Computed values

When antifluorite lithium selenide (P = 6 GPa) is calculated with DFT-PBE, the directionally averaged hole effective mass (harmonic mean) is 0.531 m_0.
We ran DFT-PBEsol on ScInN₂ (R3m) ((0001) in-plane biaxial strain of -1.6%) and found that its calculated VBM–CBM gap is 1.3 eV.
In experiments on ScS (Fm-3m), a = 5.19 Å (NaCl type, 298 K) and the density is 3.66 g/cm³ (NaCl type, 298 K). We ran DFT-PBEsol on rock-salt scandium monosulfide (Fm-3m) and found that its length of lattice vector a is 5.145 Å, its volumetric mass density is 3.756 g/cc, its nearest-neighbor distance averaged over all atoms is 2.572 Å, its shortest S–X distance (X in the first shell) is 2.572 Å and its longest S bond length in the first coordination shell is 2.572 Å.
In the lab, LiZnP (F-43m) shows a band gap of 2.04 eV (optical measurement at room temperature). We ran HSE06@PBE on Nowotny–Juza lithium zinc phosphide and found that its calculated VBM–CBM gap is 1.9 eV.
We ran DFT-r2SCAN on VNbN₂ (P-6m2) and found that its DOS near E_F (about ±0.2 eV) is 0.113 states/eV per atom.
When LiInSi (F-43m) is calculated with DFT-HSE06, the calculated VBM–CBM gap is 0.7 eV.
When Pb3CdS4 (R-3m) is calculated with PET-OMAD-S (machine-learned potential), the volume per atom is 24 A^3/atom.
We ran DFT-r2SCAN on TiWC (R3m) and found that its formation energy from the elements is -0.4 eV atom⁻¹.
When NbRe (Cmme) is calculated with DFT-r2SCAN, the volume per atom is 16 A^3/atom.
We ran DFT-PBEsol on spinel magnesium orthogermanate ((001) in-plane biaxial strain of +1.5%) and found that its energy difference ΔE with respect to the unstrained lattice is 3.789 meV/atom and its average in-plane stress (tensile positive) is 4.208 GPa.
We ran PET-OMat-S (machine-learned potential) on CaAl2Si2-type BaMg₂As₂ (P-3m1) and found that its average κ_L at room temperature is 4.340 W/m-K, its κ_ph(300 K) perpendicular to the c axis is 4.645 W/m-K, its lattice contribution to the c-axis thermal conductivity at room temperature is 3.729 W/m-K and its isotropic average of the lattice thermal conductivity tensor at room temperature in the absence of isotopic disorder is 4.382 W/m-K.
When WHfC₂ (P-6m2) is calculated with DFT-r2SCAN, the resistivity ρ at 300 K is 69 μΩ-cm.
We ran r2SCAN+SOC on Hf₂ZrCN₂ (P3m1) and found that its formation energy from the elements is -1.7 eV atom⁻¹.
When Pb₂SnS₂Se (I4/mmm) is calculated with DFT (LDA), the bulk elastic modulus is 63 GPa.
We ran DFT (LDA) on RbBi2 (Fd-3m) (on the lattice of KBi2) (remark: doubtful) and found that its DOS near E_F (about ±0.2 eV) is 0.285 states/eV per atom.
When Zn₄Te₃Se (P-43m) is calculated with PET-OMAD-S (machine-learned potential), the formation energy from the elements is -0.5 eV atom⁻¹.
When TiV₂B₆ (R-3m) is calculated with DFT (LDA), the bulk elastic modulus is 301 GPa.
We ran DFT-PBEsol on TiSiC₂ (R3m) ((0001) in-plane biaxial strain of +0.75%) and found that its ε_⊥ (normal to the (0001) plane) is -0.408 %.
As measured, BaTe (Fm-3m) has a volume of 42.62 Å³/atom (diffraction). We ran DFT-r2SCAN on rock-salt barium telluride (Fm-3m) and found that its volume per atom is 44 A^3/atom.
We ran DFT-PBEsol on zinc-blende aluminum arsenide (under biaxial strain of +2% in the (111) plane, other dimensions fixed) and found that its directionally averaged hole effective mass (harmonic mean) is 0.213 m_0, its energy difference ΔE with respect to the unstrained lattice is 9.619 meV/atom and its average in-plane stress (tensile positive) is 3.276 GPa.
When SrAl4 (I4/mmm) is calculated with DFT-PBEsol, the ab-plane electron-phonon resistivity at room temperature is 16.45 μΩ-cm, the ρ_ph(300 K) along c is 48.26 μΩ-cm, the λ is 0.340 and the electronic MFP λ_e (T = 300 K) is 10.60 nm.
When KLiSe (P4/nmm) ((110) in-plane biaxial strain of -0.75%) is calculated with DFT-PBEsol, the ε_⊥ (normal to the (110) plane) is 0.378 %.
We ran DFT-PBEsol on NbMo (P21/m) and found that its bulk elastic modulus is 230 GPa.
We ran DFT-PBEsol on NaSnN (P63mc) and found that its calculated minimum direct band gap is 1.368 eV.
Experiment gives RbBr (Fm-3m) a highest zone-centre phonon of 88 cm⁻¹ (film, far-infrared transmission). When rock-salt rubidium bromide is calculated with DFT-r2SCAN (remark: without LO-TO splitting), the highest Γ-point phonon frequency is 89 cm-1.
When CSi₇ (P3m1) is calculated with DFT-PBEsol, the DOS near E_F (about ±0.2 eV) is 0.117 states/eV per atom, the isotropic shear modulus μ (Hill approximation) is 58.79 GPa, the Hill Young's modulus E_H is 147.8 GPa, the elastic constant C11 is 168.0 GPa, the elastic constant C12 is 63.97 GPa and the elastic constant C13 is 49.09 GPa.
When ScCu (Pm-3m) is measured, a = 3.256 Å (diffraction). We ran DFT-PBEsol on B2 ScCu (Pm-3m) and found that its volumetric mass density is 5.448 g/cc, its nearest-neighbor distance averaged over all atoms is 2.780 Å, its length of lattice vector a is 3.210 Å and its ⟨d_NN⟩ (Sc site, 8-fold coordination) is 2.780 Å.
Measurements on Ta3Au (Pm-3n) find a volume of 17.78 Å³/atom (diffraction). When A15 Ta₃Au (Pm-3n) is calculated with DFT-PBEsol, the volume per atom is 17 A^3/atom.
We ran LAK on Cr₃Mo (Fm-3m) and found that its DOS near E_F (about ±0.4 eV) is 0.631 states/eV per atom and its mixing energy relative to Cr and Mo in the Im-3m structure is 69.29 meV/atom.
Measurements on InP (F-43m) find a band gap of 1.29 eV (zincblende, 300 K). We ran GW (G₀W₀@PBE) on zinc-blende indium phosphide (F-43m) and found that its calculated minimum direct band gap is 1.184 eV.
Experimentally, unstrained NiS (B8 (NiAs type), P63/mmc) has an ordered moment of 1.5 μB (for Ni, at 0 K). When NiS (nickel(II) sulfide) (P6₃/mmc) (keeping the NiSe lattice) is calculated with DFT-PBEsol, the DOS near E_F (about ±0.2 eV) is 0.838 states/eV per atom, the Fermi velocity averaged over the Fermi surface is 3.163 10⁵ m/s, the highest spin magnetic moment among all atomic sites is 0.000 μB, the Drude ħω_p (rms average over x, y and z) is 4.757 eV, the basal-plane Drude plasma energy ħω_p is 4.153 eV and the Drude plasma frequency for light polarized along c is 5.778 eV.
When Ti₂VCN₂ (I4/mmm) is calculated with DFT (LDA), the DOS near E_F (about ±0.2 eV) is 0.393 states/eV per atom.